Calculated properties

intermetallic RbBa2Pt8 (space group R3m, #160) by r2SCAN => shear elastic modulus 52 GPa, Young's modulus of elasticity 135 GPa
NiSn (space group C2/m) by r2SCAN => shear elastic modulus 63 GPa, Young's modulus of elasticity 162 GPa
palladium boride (Pd5B) (space group P21/c, #14) by r2SCAN => shear elastic modulus 44 GPa, Young's modulus of elasticity 121 GPa
BeNiAl4O8 (space group R-3m) by r2SCAN+U => shear elastic modulus 132 GPa, Young's modulus of elasticity 329 GPa
Co8Ge (space group Pmmn) by r2SCAN => shear elastic modulus 81 GPa, Young's modulus of elasticity 211 GPa
C15 ZrMo2 by r2SCAN => shear elastic modulus 60 GPa, Young's modulus of elasticity 165 GPa [lab value: shear modulus 66.1 GPa (longitudinal and transverse sound velocities)]
platinum boride (Pt13B2) (space group P-1, #2) by r2SCAN => shear elastic modulus 61 GPa, Young's modulus of elasticity 170 GPa
titanium tantalum carbide (Ti2TaC3) (space group P-3m1, #164) by r2SCAN => shear elastic modulus 217 GPa, Young's modulus of elasticity 520 GPa
potassium copper tungsten sulfide (KCu3WS4) (space group P2, #3) by r2SCAN => shear elastic modulus 11 GPa, Young's modulus of elasticity 28 GPa
L12 ZrIr3 (space group Pm-3m) by r2SCAN => shear elastic modulus 165 GPa, Young's modulus of elasticity 416 GPa
cadmium zinc chloride (Cd2Zn5Cl12) (space group P1, #1) by r2SCAN+rVV10 => shear elastic modulus 8 GPa, Young's modulus of elasticity 20 GPa
Cs6RbSiAs7S15 (space group P-1, #2) by r2SCAN+rVV10 => shear elastic modulus 6 GPa, Young's modulus of elasticity 15 GPa
Nd6Dy9H4O15F11 (space group Cm, #8) by r2SCAN => shear elastic modulus 67 GPa, Young's modulus of elasticity 174 GPa
TlCrTeO6 (space group P-31c, #163) by r2SCAN => shear elastic modulus 64 GPa, Young's modulus of elasticity 168 GPa
Li3In3SiTe4Se4 (space group P-4) by r2SCAN+rVV10 => shear elastic modulus 12 GPa, Young's modulus of elasticity 32 GPa
copper aluminum selenide (CuAl2Se4) (space group I-42m, #121) by r2SCAN => shear elastic modulus 20 GPa, Young's modulus of elasticity 52 GPa